Calculated properties

- Sr3Au2Sn in P4/mmm, tetragonal, (101) facet, 14.4 Å slab: HSE06 theoretical energy gap 0.0 eV
- TiTa2Ru6Al3 in P-3m1: SG4 electronic DOS in a window of about ±0.4 eV centered on the Fermi energy 0.495 states/eV per atom
- Sc3AuO6 in P-1, triclinic, (100) facet, 6.4 Å slab: r2SCAN conduction band minimum below the vacuum level 3.6 eV
- brownmillerite-type Ca2Al2O5: DD-r²SCANH theoretical width of the largest electronic gap close to EF 6.930 eV, theoretical HOMO-LUMO energy gap ΔEHL 6.930 eV
- Ag2TeI6 in R-3, rhombohedral: HSE06+D3 unit-cell edge length a 7.446 Å, lattice constant c 20.66 Å, calculated density 5.550 g/cm^3, ⟨dNN⟩ 2.954 Å, mean Ag–neighbor distance (6 nearest neighbors) 3.065 Å
- ZrTiTe4 in P2/m, Sb substituting for Zr, 1 in 4: LDA (remark: doubtful: it includes the strain energy of another functional's geometry) substitution energy E_sub 3.0 eV
- CaPd2Sn in P63/mmc, hexagonal: PBEsol lowest zone-center optical phonon frequency (negative if imaginary) 56.56 cm-1
- BaMgBiF in P4/nmm, tetragonal, (100) facet, 13.9 Å slab: HSE06 theoretical minimum direct energy gap 1.334 eV; vs lab value: bulk BaMgBiF (LaOAgS-type (1111) tetragonal, P4/nmm): band gap 0.9 eV (powder, diffuse reflectance)
- VSeSN3Cl2 in P-1, triclinic: r²SCAN+D3(BJ) heat of formation -0.3 eV atom⁻¹
- Mg3Rh3In in R-3m, rhombohedral: SCAN+rVV10 electronic DOS in a window of about ±0.4 eV centered on the Fermi energy 0.293 states/eV per atom
- ScNiP in Pnma, (001) surface, 3.5 Å film: TASK WF 1.8 eV
- CaMg2Rh in Pnma, (010) surface, 3.9 Å film: optPBE-vdW (remark: doubtful: it includes the strain energy of another functional's geometry) E_surf 0.8 J m-2